Simulation summary

According to DFT (PBEsol), the (100) facet of MgZn<sub>2</sub>S<sub>2</sub>Se (No. 44) (slab thickness = 3.9 Å) has an ionisation energy of 6.12 eV.
At the DFT (PBEsol) level, the (010) facet of ordered CdS<sub>0.25</sub>Se<sub>0.75</sub> (No. 12) (slab thickness = 3.9 Å) shows an ionisation energy of 5.25 eV.
At the r2SCAN meta-GGA level, the (110) facet of rutile (TiO<sub>2</sub>) (slab thickness = 9.8 Å) shows an ionisation energy of 7.72 eV. When it is measured, the ionisation energy is 8.2 eV ((110) face).
At the r2SCAN meta-GGA level, the (11-20) facet of ScBN<sub>2</sub> (No. 156) (slab thickness = 9.1 Å) shows an ionisation energy of 2.60 eV.
At the HSE03 level, the (010) facet of cotunnite-type EuCl<sub>2</sub> (slab thickness = 6.6 Å) shows an ionisation energy of 5.62 eV.
At the DFT (PBEsol) level, the (11-20) surface of InAlSb2 (R3m) (9.0 Å film) shows an ionisation energy of 4.77 eV.
According to HSE06 hybrid DFT, the (100) facet of ordered Cd<sub>0.5</sub>Zn<sub>0.5</sub>O (No. 33) (slab thickness = 14.7 Å) has an ionisation energy of 6.27 eV.
According to WC, the (010) facet of Ag<sub>2</sub>AuGaF<sub>6</sub> (No. 12) (slab thickness = 12.8 Å) has an ionisation energy of 6.44 eV.
According to rSCAN, the (11-20) surface of ZnAl4As4Se (R3m) (8.0 Å film) has an ionisation energy of 5.72 eV.
According to DFT (PBEsol), the (110) facet of ordered Mg<sub>0.25</sub>Zn<sub>0.75</sub>O (No. 63) (slab thickness = 11.0 Å) has an ionisation energy of 5.47 eV.
According to DFT-LDA, the (100) facet of Sr<sub>2</sub>Cu<sub>2</sub>ZnO<sub>2</sub>S<sub>2</sub> (No. 139) (slab thickness = 6.0 Å) has an ionisation energy of 4.13 eV.
According to DFT (PBEsol), the (010) facet of Ga<sub>5</sub>AlP<sub>4</sub>As<sub>2</sub> (No. 8) (slab thickness = 11.7 Å) has an ionisation energy of 5.25 eV.
According to HSE06 hybrid DFT, the (101) facet of BaMg<sub>2</sub>Bi<sub>2</sub> (No. 139) (slab thickness = 8.8 Å) has an ionisation energy of 4.54 eV.
According to HSE06 hybrid DFT, the (010) surface of MgCdS2 (Cm) (4.1 Å film) has an ionisation energy of 7.05 eV.
According to DFT (PBEsol), the (11-20) surface of LiO (P-6m2) (6.2 Å film) has an ionisation energy of 3.68 eV.
According to r2SCAN meta-GGA, the (11-20) facet of Ga<sub>4</sub>NP<sub>2</sub>As (No. 156) (slab thickness = 7.4 Å) has an ionisation energy of 5.44 eV.
According to HSE12+SOC, the (010) facet of Cd<sub>2</sub>HgSe<sub>2</sub>Te (No. 44) (slab thickness = 11.1 Å) has an ionisation energy of 5.83 eV.
At the DFT-LDA level, an atomically thin sheet of Cu<sub>2</sub>ZrS<sub>3</sub> (No. 11) (2-layer-thick film) (remark: doubtful: the cells may differ in a second way, such as a distortion that only some of them made, so their differences needn't come from the stated change) shows an ionisation energy of 5.40 eV.
At the r2SCAN meta-GGA level, the (010) facet of ordered InAs<sub>0.2</sub>Sb<sub>0.8</sub> (No. 8) (slab thickness = 4.6 Å) shows an ionisation energy of 5.07 eV.
According to DFT (PBEsol), the (100) facet of SrTe<sub>3</sub> (No. 113) (slab thickness = 11.6 Å) has an ionisation energy of 5.15 eV.
According to DFT (PBEsol), the (100) facet of ZrSnO<sub>4</sub> (No. 119) (slab thickness = 9.9 Å) has an ionisation energy of 6.55 eV.
According to DFT (PBEsol), a (11-20)-oriented KAuCl2 surface (P63/mmc) (5.0 Å film) has an ionisation energy of 6.59 eV.
According to DFT (PBEsol), the (110) facet of SnGe<sub>2</sub> (No. 74) (4.0 Å thick hydrogen-passivated film) has an ionisation energy of 5.62 eV.
According to AM05, the (110) facet of RbNbS<sub>3</sub> (No. 36) (slab thickness = 12.2 Å) has an ionisation energy of 4.35 eV.
According to DFT-LDA, tin at the lead position in a sheet of CaPb<sub>2</sub>O<sub>2</sub>Cl<sub>2</sub> (site fraction 1/10) (remark: doubtful) has an ionisation energy of 6.21 eV.
According to MGGAC, the (11-20) facet of Ca<sub>2</sub>AuO<sub>2</sub>Br (No. 166) (slab thickness = 7.5 Å) has an ionisation energy of 4.61 eV.
At the HSE06+D3 level, an atomically thin sheet of LaBrI<sub>2</sub> (No. 63) (1L) shows an ionisation energy of 6.89 eV.
At the rVV10 level, an atomically thin sheet of BiAsSe<sub>3</sub> (No. 160) (2-layer-thick film) shows an ionisation energy of 5.67 eV.
At the r2SCAN meta-GGA level, the (110) surface of ScInMnSe3 (Cmcm) (3.7 Å film) (remark: not the ground state) shows an ionisation energy of 4.52 eV.
According to SG4, the (100) facet of Pb<sub>3</sub>S<sub>2</sub>Se (No. 71) (slab thickness = 8.4 Å) has an ionisation energy of 4.48 eV.
At the HISS+SOC level, an atomically thin sheet of RhTeBr (No. 12) (2-layer-thick film) shows an ionisation energy of 6.24 eV.
According to HSEsol, the (110) facet of SnGe<sub>2</sub>Se<sub>2</sub>Te (No. 36) (slab thickness = 5.7 Å) has an ionisation energy of 4.76 eV.